LiMgZrTaN4 (C2); r2SCAN; volume 11 Å³ per atom
Pt2Ag2Hg (I4/mmm, No. 139), non-spin-polarized; r2SCAN; volume 17 Å³ per atom
W4Al3B4 (Immm, No. 71); r2SCAN; volume 11 Å³ per atom
KBa3MgTa3N8 (P21/c, No. 14); r2SCAN; volume 18 Å³ per atom
Mn2Fe3Sb4 (P42/m, No. 84); PBEsol; volume 18 Å³ per atom
BiNb2O6 (R3, No. 146); r2SCAN; volume 14 Å³ per atom
Y2Hf2Mo7O28 (C2/c, No. 15); r2SCAN; volume 17 Å³ per atom
NaCaSiTe3 (C2/m, No. 12); r2SCAN; volume 33 Å³ per atom
wadeite-type K2HfSi3O9; PBEsol; volume 14 Å³ per atom
4H-ZnSe (P63mc); r2SCAN+rVV10; volume 22 Å³ per atom; vs measured: ZnSe (F-43m): volume 22.76 Å³/atom (diffraction)
Lu2MnSi4 (Amm2, No. 38); r2SCAN; volume 17 Å³ per atom
Rb2CdBr2F2 (I4/mmm, No. 139); r2SCAN+rVV10; volume 25 Å³ per atom
Ti4Hg2AlN2 (R3m, No. 160); r2SCAN; volume 14 Å³ per atom
La2OTe2 (Ibam, No. 72); r2SCAN; volume 28 Å³ per atom
Sc3Mg12Si (P21/m); r2SCAN; volume 22 Å³ per atom
CdZnSnGeN4 (Pc, No. 7); r2SCAN+rVV10; volume 13 Å³ per atom
NiBeP (F-43m, No. 216); r2SCAN; volume 11 Å³ per atom
Sr2Pr2O5 (R-3m, No. 166); r2SCAN; volume 17 Å³ per atom
Fe4BeGeB2 (I4/mcm); r2SCAN; volume 10 Å³ per atom
KBa16Ag15Sb15P (P-6m2, No. 187); HSEsol; volume 31 Å³ per atom
CsRbSi2 (C2/c, No. 15); r2SCAN+rVV10; volume 36 Å³ per atom
YInTe2 (R-3m); r2SCAN+rVV10; volume 33 Å³ per atom
NiZn3 (Pm-3m, No. 221); r2SCAN; volume 13 Å³ per atom
GeIr4Te7 (R3, No. 146); r2SCAN; volume 22 Å³ per atom